Simulation summary

HISS gives Al2 Au1 Zr1(010) surface (No. 63) (15.3 Å thick film) a DOS near EF (about ±0.2 eV) of 0.424 states/eV per atom. HISS gives Br5 Ni1 Rb2(100) surface (No. 107) (18.6 Å thick film) a largest on-site spin moment of 1.300 μ_B. PBEsol predicts that La1 Sc5 Zn4 (No. 123) has a formation energy from the elements of -0.29 eV atom⁻¹. vdW-DF3-opt1 predicts that the (100) surface of Ba4LaO5 (I4) (17.1 Å film) has a DOS near EF (about ±0.2 eV) of 0.256 states/eV per atom. r2SCAN+SOC predicts that the (010) surface of Mg2La3Au3Sn (Amm2) (19.6 Å film) has an electron work function of 3.05 eV. HSE06 gives ordered Mg0.5Cd0.25Zn0.25O (No. 121) an electron effective mass m* of 0.30 m_0. PBEsol gives the neutral nitrogen interstitial in Ni7 Sn1 (No. 225) (32-site supercell) a DOS near EF (about ±0.4 eV) of 1.288 states/eV per atom, a spin polarisation near the Fermi level of -27.15 %, a total spin moment per cell of 6.805 μ_B and a largest on-site spin moment of 0.568 μ_B. In experiments on MgSe (Fm-3m), the bulk modulus is 62.8 GPa (powder, energy-dispersive X-ray diffraction under pressure). HSE06 gives rocksalt MgSe (No. 225) a bulk modulus of 66 GPa. r2SCAN predicts that neutral antisite tungsten on the tantalum sublattice in ordered Ta0.5Nb0.5W3 (No. 65) (32-atom simulation cell, with respect to the elemental phases) has an E_form of 0.23 eV. r2SCAN+SOC gives a neutral He interstitial in ZrIn6 (Fm-3m) (28-atom cell) a DOS near EF (about ±0.4 eV) of 0.499 states/eV per atom. LDA predicts that a freestanding sheet of ordered In0.25Ga0.75Se0.75S0.25 (No. 6) (2-layer) has an electron affinity χ of 4.38 eV. PET-OMAD-S (machine-learned potential) gives neutral antisite copper on the silver sublattice (site 2 of 4) in Ag7 Cu2 (No. 12) (supercell size: 27 atoms, chemical potential limit: Cu-rich) an E_form of 0.27 eV. HSE06 predicts that YAgSSe (P21) has a calculated largest gap near EF of 1.938 eV and a calculated energy gap between occupied and unoccupied states of 1.938 eV. PBEsol+D3 predicts that Ag1 Cs1 S3 (No. 15) has an electron effective mass m* of 0.46 m_0. r2SCAN gives a neutral magnesium vacancy in Au2 Ca1 Mg4 (No. 136) (28-site supercell) an average outward relaxation of the first-neighbor shell around the defect of -0.038 Å and a largest host-atom relaxation distance of 0.263 Å. r2SCAN gives CdZnSiO4 (P2/m) a formation energy from the elements of -2.00 eV atom⁻¹.